First-principles data

Within r²SCAN+rVV10, HgAu2SnSe4 (I222) is found to have a formation energy per atom of -0.20 eV per atom. Within r²SCAN+rVV10, orthorhombic Cs3NiO4 (Imm2) is found to have a max. atomic moment of 2.12 μ_B, a saturation magnetization of 0.00 T and an energy advantage of parallel spin alignment over the best alternative arrangement of -6 meV per magnetic atom. trigonal Co(OH)2 (P-3m1) was studied in a test of r²SCAN's magnetic order (no splitting calculated), where its mean altermagnetic spin-splitting energy calculated with the HSE06 hybrid functional equals 0.000 eV. Within r²SCANh, monoclinic Lu3Hf4Nb3O20 (C2/c) is found to have a mean atomic volume of 11.5 Å³ per atom. Gd2PtHfO4 (P4/mmm) was studied in DFT-PBE, where its max. atomic moment equals 6.75 μ_B, its saturation magnetization equals 0.00 T, its abs(P(EF)) equals 0.0 % and its energy advantage of parallel spin alignment over the best alternative arrangement equals -2 meV per magnetic atom. monoclinic TeSe2 (P2/m) was studied in r²SCAN+D4, where its theoretical minimum vertical gap between the valence and conduction bands equals 0.83 eV. monoclinic Mn2ZnAs2 (Cm) was studied in DFT-HSE06, where its theoretical band gap Eg equals 0.86 eV. Within r²SCAN+rVV10, monoclinic ZrSe3 (P21/m) is found to have a D_calc of 5.66 g cm⁻³, an E_hull (compound itself excluded from the hull) of -62 meV/atom and an E_coh of 4.76 eV per atom. Within DFT-r2SCAN, tetragonal RbCu4Se3 (P4/mmm) is found to have a formation energy per atom of -0.45 eV per atom. orthorhombic TlHg2GaSe4 (I222) was studied in a Pourbaix diagram (r²SCAN, with tabulated energies of ions and oxides), where its maximum fraction of atoms other than O and H dissolved or released as gas at pH 1 between −0.7 and 0.7 V equals 75 %, its volume of oxygen-bearing solid products relative to the original volume at the maximum Pourbaix decomposition energy (pH 1, −0.7 to 0.7 V) equals 0.0 and its worst-case Pourbaix instability (pH = 1, E = −0.7 to 0.7 V) equals 0.39 eV per atom. hexagonal FeF3 (P6322) was studied in DFT-HSE06, where its theoretical band gap Eg equals 5.34 eV. rhombohedral Tb2SF4 (R-3m) was studied in DFT-PBE (remark: 4f moments left out), where its total magnetic moment per atom equals 0.00 Bohr magnetons per atom.